| compound | symmetry | theory | remark | result | measured |
|---|---|---|---|---|---|
| Cu3PSe4 | Pmn21 | hybrid DFT (HSE06) | - | computed least direct gap 1.07 eV | band gap 1.35 eV (optical band gap) |
| ZnGaAlTe4 | No. 82 | hybrid DFT (HSE06) | - | computed least direct gap 2.00 eV | - |
| K4BeAs2 | R-3m | hybrid DFT (HSE06) | - | computed least direct gap 1.57 eV; computed band gap with spin-orbit coupling 1.49 eV | - |
| Sr3Ga2O6 | No. 60 | hybrid DFT (HSE06) | - | computed least direct gap 4.11 eV | - |
| beta-ZnMoO4 | - | r²SCAN+U | - | computed least direct gap 2.64 eV | band gap 3.22 eV (wolframite) |
| PbSi3O8 | No. 154 | hybrid DFT (HSE06) | - | computed least direct gap 4.04 eV; density 4.02 g/cm³; energy above competing phases 114 meV/atom | - |
| cristobalite-type BPO4 | - | hybrid DFT (HSE06) | - | computed least direct gap 9.93 eV | - |
| trechmannite (AgAsS2) | - | hybrid DFT (HSE06) | - | computed least direct gap 2.34 eV | AgAsS2 (phase not stated): smallest direct gap 2.14 eV (293 K, photoconductivity spectral maximum) |
| tetragonal LaVO4 | I41/amd | hybrid DFT (HSE06) | - | computed least direct gap 4.70 eV; density 4.64 g/cm³ | - |
| SnB2O3F2 | P31m | hybrid DFT (HSE06) | - | computed least direct gap 5.97 eV | - |
| MgGa2Te4 | No. 82 | HSEsol | - | computed least direct gap 2.43 eV; computed band gap with spin-orbit coupling 1.83 eV; density 5.08 g/cm³; energy above competing phases -8 meV/atom | - |
| La4O4S3 | No. 38 | hybrid DFT (HSE06) | - | computed least direct gap 3.43 eV; density 5.42 g/cm³; energy above competing phases 5 meV/atom | - |
| BaLaFeO4 | I4mm | hybrid DFT (HSE06) | - | computed least direct gap 3.47 eV; density 6.46 g/cm³; energy above competing phases 47 meV/atom | - |
| RbNa2VO4 | No. 11 | r²SCAN+U | - | computed least direct gap 4.31 eV | - |
| HfSiO4 | I41/amd | hybrid DFT (HSE06) | - | computed least direct gap 7.61 eV; density 6.94 g/cm³; energy above competing phases -22 meV/atom | density 6.97 g/cm³ (hafnon, calculated from X-ray cell, synthetic) |
| AcCuOS | No. 129 | hybrid DFT (HSE06) | - | computed least direct gap 2.82 eV; computed band gap with spin-orbit coupling 2.78 eV | - |
| Zn2SiTe4 | No. 62 | hybrid DFT (HSE06) | - | computed least direct gap 1.88 eV; computed band gap with spin-orbit coupling 1.39 eV | - |
| Cu2ZnSiSe2S2 | No. 1 | hybrid DFT (HSE06) | - | computed least direct gap 2.41 eV; density 4.63 g/cm³; energy above competing phases 5 meV/atom | - |
| BiGa2S4 | No. 126 | hybrid DFT (HSE06) | - | computed least direct gap 3.44 eV; computed band gap with spin-orbit coupling 2.40 eV | - |
| ilmenite-type MnGeO3 | - | hybrid DFT (HSE06) | - | computed least direct gap 3.65 eV | - |
| Ca2ZnTe2S | No. 36 | hybrid DFT (HSE06) | - | computed least direct gap 2.76 eV; density 4.10 g/cm³; energy above competing phases 114 meV/atom | - |
| cubic BaZrO3 | - | hybrid DFT (HSE06) | - | computed least direct gap 4.97 eV | smallest direct gap 5.3 eV (cubic perovskite, Gamma-Gamma) |
| Cu2SnTeSe2 | No. 36 | hybrid DFT (HSE06) | - | computed least direct gap 0.49 eV | - |
| KAsO3 | No. 19 | hybrid DFT (HSE06) | - | computed least direct gap 5.46 eV | - |
| Cs3SCl | No. 62 | DFT (r2SCAN) | - | computed least direct gap 2.48 eV | - |
| K2PbO3 | No. 36 | hybrid DFT (HSE06) | - | computed least direct gap 2.75 eV | - |
| CuPt2S4 | No. 10 | HSE06+D3 | - | computed least direct gap 1.35 eV; density 8.03 g/cm³; energy above competing phases -16 meV/atom | - |
| Ho3CuGeS7 | No. 173 | hybrid DFT (HSE06) | 4f levels left out | computed least direct gap 2.77 eV; computed band gap with spin-orbit coupling 2.76 eV | - |
| MgZnSi2P4 | No. 82 | hybrid DFT (HSE06) | - | computed least direct gap 1.99 eV | - |
| Ca2UO5 | No. 14 | HSEsol | - | computed least direct gap 4.19 eV; density 5.83 g/cm³; energy above competing phases 24 meV/atom | density 5.55 g/cm³ (294.65 K) |
| SrMo5O8 | No. 14 | hybrid DFT (HSE06) | - | computed least direct gap 0.72 eV; computed band gap with spin-orbit coupling 0.71 eV; density 7.16 g/cm³ | - |
| SrCu2GeS4 | No. 154 | hybrid DFT (HSE06) | - | computed least direct gap 2.45 eV; computed band gap with spin-orbit coupling 2.38 eV | SrCu2GeS4 (trigonal): band gap 2.8 eV |